Computed values

With rev-vdW-DF2, we obtain for trigonal MoWSeTe3 [P3m1, #156] a lattice parameter a of 3.477 Å and a lattice constant c of 13.81 Å.

With DFT (PBE), we obtain for a (110)-oriented surface of cubic PbInPtNa [F-43m, #216] (d_slab = 9.7 Å) a DOS near EF (about ±0.2 eV) of 0.318 states/eV per atom.

Calculations on a two-dimensional structure of monoclinic SnSSe [P2_1/m, #11] (number of layers: 2) with r²SCAN+D3(BJ) yield an energy of cleavage of 0.29 J m⁻².

Calculations on a (001)-oriented surface of β-TaNO (d_slab = 7.7 Å) with DFT (PBE) yield a conduction band minimum below the vacuum level of 4.96 eV.

Calculations on the neutral point defect V_Se (site 3 of 4) in trigonal Zr3Se4Te2 [P3m1, #156] (36-atom supercell, referenced to the pure elements) with r2SCAN meta-GGA (remark: doubtful: it includes the strain energy of another functional's geometry) yield a formation energy of 3.89 eV.

With DFT (PBEsol), we obtain for the neutral point defect B_i in w-BN [P6_3mc, #186] (36-atom supercell) (remark: doubtful) a total spin magnetic moment of the cell of 0.312 Bohr magnetons and a maximum site-projected spin moment of 0.029 Bohr magnetons.

Calculations on tetragonal GaAl2BAs4 [P-42m, #111] with PET-MAD-S 1.6 (machine-learned potential) yield a longitudinal wave speed cL in a polycrystal of 5.803 km s⁻¹, a speed of sound (shear waves, polycrystal) of 3.469 km s⁻¹ and a Debye temperature derived from elastic moduli of 418.8 K.

Calculations on a (100)-oriented surface of monoclinic Sn6Ge3PbSi2 [C2, #5] (d_slab = 19.9 Å) with RPBE yield a DOS near EF (about ±0.2 eV) of 0.176 states/eV per atom.

With DFT (PBE), we obtain for the (11-20) surface of BaCd2SbBi [P3m1] (7.4 Å film) a γ_surf of 0.37 J m⁻².

With DFT (PBEsol), we obtain for a (001)-oriented surface of orthorhombic VNb2Si6 [C222, #21] (d_slab = 6.5 Å) a γ_surf of 2.42 J m⁻².

With r2SCAN meta-GGA, we obtain for B substituting for C in K2PtC2 [P-3m1] (8.33% B) a calculated ε(lowest unoccupied) − ε(highest occupied) of 0.000 eV.

Calculations on orthorhombic Ti2N2O [Cmc2_1, #36] with AM05 (remark: doubtful: it includes the strain energy of another functional's geometry) yield a ΔHf of -2.02 eV per atom.

In experiments on Ga0.75Al0.25N (alloy, P63mc), the band gap is 3.95 eV (film, 106 nm, 300 K, spectroscopic ellipsometry). With r2SCAN meta-GGA, we obtain for the neutral point defect O_i in monoclinic ordered Ga0.75Al0.25N [Pm, #6] (32-atom supercell) a calculated widest band gap in the vicinity of the Fermi level of 3.031 eV and a calculated ε(lowest unoccupied) − ε(highest occupied) of 3.031 eV.

With DFT (PBEsol), we obtain for the (001) surface of AuAg3 [Pmmn] (10.0 Å film) an electron work function of 4.86 eV.

With DFT-LDA, we obtain for tetragonal Co2CaAs2 [I4/mmm, #139] a magnetic moment of 0.25 μ_B/atom.

With DFT (PBEsol), we obtain for tetragonal Sc2O2Se [I4/mmm, #139] a V/N of 14.4 Å^3/atom.

With DFT-LDA, we obtain for a (100)-oriented surface of orthorhombic NiPtSi2 [Pmn2_1, #31] (d_slab = 5.2 Å) a DOS near EF (about ±0.4 eV) of 0.456 states/eV per atom.

In the lab, NbNaO3 (Pbcm) shows a band gap of 3.48 eV. With HSE06 hybrid DFT, we obtain for rhombohedral NbNaO3 [R3c, #161] a calculated energy band gap of 4.02 eV.

With r2SCAN meta-GGA, we obtain for monoclinic Zn3Mg3S2Se3Te [Pm, #6] a ΔHf of -1.11 eV per atom.

Calculations on monoclinic AuKO2 [P2_1/c, #14] with DFT (PBEsol) yield an average distance d_avg from Au to the 4 nearest atoms of 2.013 Å.

When WSi2 (I4/mmm) is measured, the work function is 4.62 eV. With DFT (PBEsol), we obtain for a (001)-oriented surface of C11b WSi2 (d_slab = 3.9 Å) an electron work function of 4.56 eV.

Calculations on the point defect Fe_Pt (site 3 of 3) in trigonal Pt3Se4Te2 [P3m1, #156] (1 out of 12) with rev-vdW-DF2 yield an energy of substitution of 0.44 eV.

With DFT (PBEsol), we obtain for the point defect Ge_Cu in cubic CuNi [Pm-3m, #221] (6.25% Ge-doped) a DOS near EF (about ±0.4 eV) of 0.816 states/eV per atom.

Calculations on a (11-20)-oriented surface of hexagonal PbTaS2 [P6_3/mmc, #194] (d_slab = 8.4 Å) with r²SCAN+SOC (remark: doubtful: it includes the strain energy of another functional's geometry) yield a γ_surf of 1.11 J m⁻².

As measured, PdK2Br4 (P4/mmm) has an optical gap of 1.82 eV (single crystal, 8 K, optical absorption). Calculations on tetragonal PdK2Br4 [P4/mmm, #123] with r2SCAN meta-GGA yield a calculated energy band gap of 1.40 eV.

Calculations on a two-dimensional structure of orthorhombic GeSe (number of layers: 3) with rev-vdW-DF2 yield an energy of cleavage of 0.50 J m⁻².

Calculations on the point defect N_O (next to 2 Ti) in orthorhombic TiBaO3 [Amm2, #38] (1 out of 18) with SevenNet-l3i5+D3(BJ) (machine-learned potential) yield an energy of substitution of 4.97 eV.

With DFT (PBEsol), we obtain for the (001) surface of ε-FeSi [P213] (6.6 Å film) (remark: doubtful) a γ_surf of 2.72 J m⁻².

Calculations on tetragonal BiAgCs2I4Br2 [I4/mmm, #139] with PBE+D3(BJ) yield a ΔHf of -1.31 eV per atom.

With AM05, we obtain for hexagonal Ga3Hf5 [P6_3/mcm, #193] a DOS near EF (about ±0.4 eV) of 0.712 states/eV per atom.

With DFT (PBEsol), we obtain for the (110) surface of B11 ZrAg [P4/nmm] (7.3 Å film) a calculated energy band gap of 0.00 eV.

With r2SCAN meta-GGA, we obtain for the point defect In_Ge in orthorhombic ordered Ge0.25Si0.75 [Pmc2_1, #26] (1 out of 8) a lattice parameter a of 3.861 Å, a cell length b of 6.739 Å, a lattice constant c of 6.448 Å, a ⟨dNN⟩ (dopant site, 4-fold coordination) of 2.542 Å and a change in average atomic volume of 1.428 %.